First-principles data

Q: What does r²SCAN give for Na3Mn4O8 (C2/m)?
A: The formation energy is -2.07 eV per atom.

Task: estimate the r2SCAN+rVV10 result for cubic ReCs$_2$Br$_6$ (#225).
Answer: formation energy -1.28 eV per atom

Task: estimate the r2SCAN+rVV10 result for CsRbTe (F-43m).
Answer: computed E$_g$ 2.11 eV

Q: What does r2SCAN+rVV10 give for monoclinic In$_2$Po$_2$Te (#9)?
A: The volume is 37.8 Å^3/atom.

Q: What does r²SCAN give for cubic FeHfSb (#216)?
A: The volume is 19.1 Å^3/atom.

Q: What does G0W0 with the Bethe-Salpeter equation (from r2SCAN) give for cubic TaNa$_3$S$_4$ (#215)?
A: The lowest direct excitonic transition energy from G₀W₀ and the Bethe–Salpeter equation is 3.40 eV and the computed E$_b$ of the optical-gap exciton is 2.67 eV.

Task: estimate the r2SCAN+rVV10 result for monoclinic TcK$_2$Br$_6$ (#14).
Answer: volume 30.3 Å^3/atom

Task: estimate the r²SCAN result for NbNiB (Pnma).
Answer: net spin moment 0.00 μ_B/atom

Task: estimate the r2SCANh result for orthorhombic Ba$_2$GeS$_4$ (#62).
Answer: net spin moment 0.00 μ_B/atom

Task: estimate the PBEsol+DMFT at 600 K, paramagnetic result for tetragonal TaCoBa$_2$O$_6$ (#139) (double counting: following, kelvin: 600).
Answer: DMFT bandgap E$_g$ in the PM phase 3.0 eV, largest long-lived local moment of the paramagnet along a single axis from dynamical mean-field theory 3.7 μ_B and maximum instantaneous local moment along a single axis (DMFT) 3.75 μ_B

Q: What does r2SCAN+rVV10 give for tetragonal CrBaS$_2$ (#129)?
A: The formation energy is -1.67 eV per atom.

Task: estimate the GGA-PBE result for trigonal HgSe (#154).
Answer: net spin moment 0.00 μ_B/atom

Experiment gives Ga3Rh (P42/mnm) a formation enthalpy of -179.6 kJ/mol (powder, high-temperature direct synthesis calorimetry).
Task: estimate the r²SCAN result for tetragonal Ga$_3$Rh (#136).
Answer: formation energy -0.43 eV per atom

Q: What does r²SCAN give for KLa2Pt3As3 (P-6m2)?
A: The formation energy is -1.16 eV per atom.

Q: What does r2SCAN+rVV10 give for orthorhombic CoOHF (#31)?
A: The volume is 8.8 Å^3/atom.

Q: What does r²SCAN give for rhombohedral InCs$_3$H$_6$ (#166)?
A: The ρ is 3.77 g/cm3 and the atomisation energy per atom is 2.02 eV per atom.